## rhombohedral elemental bismuth
PET-OMat-S (machine-learned potential) results
atomic volume: 36.7 Å3/atom
experiment: volume = 35.38 Å³/atom (diffraction)

## platinum(IV) selenide in C2/m
PBE+D3(BJ) results
atomic volume: 19.8 Å3/atom
experiment: PtSe2 (P-3m1): volume = 20.18 Å³/atom (diffraction)

## h-magnesia in P63/mmc
PBE results
atomic volume: 11.4 Å3/atom
experiment: MgO (Fm-3m): volume = 9.34 Å³/atom (300 K, diffraction)

## Pb5Se3Te2 in C2/m
PET-OMat-S (machine-learned potential) results
atomic volume: 32.1 Å3/atom